{"formula": "LaSbS3", "sg": "P21/c", "xc": "HSE06", "theoretical minimum direct band gap [eV]": 2.51}
{"formula": "potassium zinc selenide (K2ZnSe2)", "sg": "Ibam, no. 72", "xc": "r2SCAN+rVV10", "enthalpy of formation [eV per atom]": -1.2}
{"formula": "gallium chromium oxide (GaCrO3)", "sg": "R-3, no. 148", "xc": "r2SCAN", "enthalpy of formation [eV per atom]": -2.2}
{"formula": "MgO4Te", "sg": "P2/c, no. 13", "xc": "r2SCAN", "lattice thermal conductivity along the most conductive direction at room temperature (BTE, r2SCAN) [W/(m·K)]": 16.95}
{"formula": "PbSnSe2", "sg": "R-3m", "xc": "r2SCAN+rVV10, at 300 K with vibrations", "V(300 K) from r2SCAN with phonon contributions [Å^3/atom]": 28.58}
{"formula": "zinc beryllium selenide (ZnBeSe2)", "sg": "I-42d, no. 122", "case": "temperature: 300, grain: 20, mass of: Zn, mass: 200.6", "xc": "Boltzmann equation in r2SCAN, with Zn's mass set to 200.6", "off-diagonal share of the phonon thermal conductivity at room temperature from r2SCAN Boltzmann transport with one atomic species assigned a different mass [%]": 0.82, "four-phonon contribution to the total scattering rate of heat-carrying phonons at room temperature with one element's mass modified (BTE, r2SCAN) [%]": 7.6, "phonon MFP at 50% κL accumulation at room temperature from the r2SCAN BTE with the atomic mass of one element modified [nm]": 289.6, "lattice thermal conductivity along the a axis at room temperature from the Boltzmann transport equation in r2SCAN with the atomic mass of one element changed [W/(m·K)]": 9.01, "b-axis lattice thermal conductivity at room temperature (BTE, r2SCAN) with the atomic mass of one element changed [W/(m·K)]": 9.01, "phonon thermal conductivity in the c direction at room temperature from the BTE with r2SCAN force constants and one element assigned a different mass [W/(m·K)]": 9.10}
{"formula": "AgCuSiTe4Zn", "sg": "I-4, no. 82", "case": "(101) surface plane", "xc": "r2SCAN+rVV10", "surface formation energy [J/m2]": 0.5}
{"formula": "CsO3Sb", "sg": "R-3, no. 148", "xc": "HSE06+D3", "enthalpy of formation [eV per atom]": -1.6}
{"formula": "lithium palladium germanide (Li2PdGe)", "sg": "F-43m, no. 216", "case": "wavelength: 633, thickness: 10", "xc": "PBEsol, for the best-conducting or the mean polarisation", "lowest plasmon energy (best-conducting or mean polarization) [eV]": 2.77}
{"formula": "BaSr3Bi2O", "sg": "I4mm", "xc": "r2SCAN+rVV10", "V/N [Å^3/atom]": 33}
{"formula": "N4O9Si6Sr3", "sg": "P3, no. 143", "xc": "r2SCAN", "V/N [Å^3/atom]": 13}
{"formula": "stannite Cu2MgS4Sn", "case": "(001) surface plane", "xc": "r2SCAN+rVV10", "valence band maximum below the vacuum level [eV]": 5.2}
{"formula": "hexagonal Co2Ge", "sg": "P63/mmc", "xc": "r2SCAN", "enthalpy of formation [eV per atom]": 0.1}
{"formula": "defect chalcopyrite CdIn2Te4", "sg": "I-4, no. 82", "xc": "HSE06+D3", "V/N [Å^3/atom]": 34, "observed": "volume 34.10 Å³/atom (diffraction)"}
{"formula": "AlCu2InS2Se2", "sg": "C2, no. 5", "xc": "strained cells' levels (r2SCAN, without spin-orbit coupling)", "conduction-band deformation potential [eV]": 5.3}
{"formula": "gallium aluminum antimonide (GaAl4Sb5)", "sg": "Imm2, no. 44", "xc": "evGW0", "theoretical VBM–CBM gap [eV]": 1.8, "observed": "Al0.8Ga0.2Sb (alloy, F-43m): band gap 1.49 eV (300 K, cast ingot, p-type 8.6e17 to 2.8e18 cm-3, optical)"}
{"formula": "tetragonal spinel Cr2CuO4", "xc": "r2SCAN+U", "theoretical VBM–CBM gap [eV]": 0.5}
{"formula": "thulium yttrium oxide (TmY15O24)", "sg": "C2, no. 5", "xc": "HSE06", "remark": "4f levels left out", "theoretical VBM–CBM gap [eV]": 5.7}
{"formula": "intermetallic ThRe2Al10", "sg": "Cmcm, no. 63", "xc": "r2SCAN", "net magnetic moment μ [μB per atom]": 0.0}
{"formula": "Fe5Ni4", "sg": "I4/mmm", "case": "j: 1.1, double counting: fixed, bands: r2scan, kelvin: 600", "xc": "r2SCAN+DMFT at 600 K with J = 1.1 eV and a fixed double counting, paramagnetic, with an assumed rate for phonons", "electrical resistivity ρ of the paramagnetic phase at 600 K from DMFT [μΩ-cm]": 112, "paramagnetic DMFT Seebeck coefficient at 600 K [μV K⁻¹]": -1.4}
{"formula": "yttrium gallium sulfide (YGaS3)", "sg": "Ama2, no. 40", "xc": "r2SCAN+rVV10", "enthalpy of formation [eV per atom]": -1.6}
{"formula": "lanthanum gallium selenide (La2Ga2Se)", "sg": "R-3m, no. 166", "xc": "r2SCAN", "λep⟨(ħω)²⟩ [meV²]": 72.4, "logarithmic average phonon frequency ω_log in r2SCAN, including any spin-orbit correction [meV]": 14.3}
{"formula": "magnesium mercury selenide (MgHgSe2)", "sg": "I-42d, no. 122", "xc": "evGW0 from r2SCAN", "minimum direct band gap (evGW0) [eV]": 2.12}
{"formula": "rubidium scandium telluride (RbScTe2)", "sg": "R-3m, no. 166", "xc": "HSE06", "V/N [Å^3/atom]": 34}